Simulation summary

With r2SCAN+U, we obtain for LiNiVO4 (P4122) a volume of 10 Å³ per atom.
With r²SCAN, we obtain for hexagonal NbNiOs (P63/mmc, hexagonal) a volume of 14 Å³ per atom.
With r²SCAN, we obtain for monoclinic GaAlTe3 (Cc, monoclinic) a volume of 32 Å³ per atom.
Calculations on monoclinic La3Ir2O10 (C2/m, monoclinic) with r²SCAN yield a volume of 13 Å³ per atom.
Calculations on MgV2O5 (Cmcm) with r2SCAN+rVV10 yield a volume of 12 Å³ per atom.
Calculations on tetragonal Zn5TeS4 (I-4m2, tetragonal) with r2SCAN+rVV10 yield a volume of 21 Å³ per atom.
With r2SCAN0, we obtain for CaO a volume of 14 Å³ per atom. As measured, it has a volume of 13.92 Å³/atom (298 K, diffraction).
With B3LYP, we obtain for rhombohedral La7Ag8RhO16 (R-3m, rhombohedral) a volume of 19 Å³ per atom.
With r2SCAN+U, we obtain for cubic Ni2FeO4 (Fd-3m, cubic) a volume of 10 Å³ per atom.
Calculations on orthorhombic Ag2GeS3 (Cmc21, orthorhombic) with r2SCAN+rVV10 yield a volume of 22 Å³ per atom. As measured, it has a volume of 22.06 Å³/atom (diffraction).
With r²SCAN, we obtain for monoclinic Dy2Zr2N3 (C2/m, monoclinic) a volume of 15 Å³ per atom.
Calculations on HfTaN2 (Pbcm) with OFR2 yield a volume of 11 Å³ per atom.
Calculations on orthorhombic U2Rh3Ge5 (Cmc21, orthorhombic) with r²SCAN yield a volume of 18 Å³ per atom.
Calculations on monoclinic SnHPO3 (Cc, monoclinic) with r2SCAN+rVV10 yield a volume of 14 Å³ per atom. Experiment gives it a volume of 14.62 Å³/atom (295 K, diffraction).
With r²SCAN, we obtain for triclinic CaCO3 (P-1, triclinic) a volume of 12 Å³ per atom. In the lab, it shows a volume of 12.03 Å³/atom (295 K, diffraction).
With r²SCAN, we obtain for orthorhombic NaYIrO4 (Amm2, orthorhombic) a volume of 12 Å³ per atom.
Calculations on orthorhombic HfTiSb (Pnma, orthorhombic) with r²SCAN yield a volume of 20 Å³ per atom.
Calculations on orthorhombic SmNiGa2 (Cmmm, orthorhombic) with r²SCAN yield a volume of 18 Å³ per atom.
Calculations on tetragonal SrGaAlTe4 (P4/nbm, tetragonal) with r2SCAN+rVV10 yield a volume of 33 Å³ per atom.
With r²SCAN, we obtain for orthorhombic BaPdAs2 (Cmcm, orthorhombic) a volume of 24 Å³ per atom.
With r2SCAN+U, we obtain for monoclinic CuO a volume of 11 Å³ per atom. When it is measured, the volume is 10.13 Å³/atom (diffraction).
With r2SCAN+rVV10, we obtain for rhombohedral Ho6OsO12 (R-3, rhombohedral) a volume of 13 Å³ per atom.
Calculations on umangite (Cu3Se2) with r²SCAN yield a volume of 17 Å³ per atom. In experiments on Cu3Se2 (P-421m), the volume is 17.56 Å³/atom (diffraction).
With r²SCAN, we obtain for orthorhombic PrAgAl (Pnma, orthorhombic) a volume of 23 Å³ per atom.